With vdW-DF-cx, we obtain for Ca3Fe2Si3O12 in Ia-3d (remark: in its own antiferromagnetic order) a magnetization M of 0.00 μB per atom.
In experiments on LuH2 (Fm-3m), the Debye temperature is 361 K. Calculations on fluorite-type lutetium dihydride in No. 225 with rVV10 yield a sound velocity, longitudinal of 4.32 km/s, a transverse sound velocity vt of 2.53 km/s and a ΘD of 377 K.
In experiments on ZnWO4 (P2/c), the formation enthalpy is -1273.8 kJ/mol (monoclinic, 298 K). With RPA, we obtain for ZnWO4 in P2/c (on the r2SCAN structure) an E_form of -2.08 eV per atom.
Experimentally, SbI3 (R-3) has a volume of 42.20 Å³/atom (diffraction). With HSE06+D3, we obtain for rhombohedral antimony triiodide a mean atomic volume of 38.7 Å3/atom.
When Tl2Cu2SnS4 (Ibam) is measured, a = 5.379, b = 11.268, c = 13.413 Å (175 K, diffraction, on the paper's own axes). Calculations on Tl2Cu2SnS4 in Ibam with SCAN yield an a-axis lattice constant of 5.241 Å, a b of 11.509 Å and a lattice constant c of 13.617 Å.
With vdW-DF3-opt2, we obtain for rock-salt CrN in Fm-3m (remark: the same as without the splitting, since it is a metal in vdW-DF3-opt2) a frequency of the highest optical mode at Γ with LO–TO splitting of 547 cm-1.
In experiments on CdCu2SiS4 (Pmn21), the band gap is 2.45 eV (orthorhombic). With r2SCAN0, we obtain for orthorhombic CdCu2SiS4 in No. 31 (with r2SCAN cell and atomic positions) a calculated band-gap energy of 3.27 eV.
As measured, SiB6 (phase not stated) has a formation enthalpy of -117 kJ/mol. Calculations on cubic silicon hexaboride with AM05 yield an E_form of 0.49 eV per atom.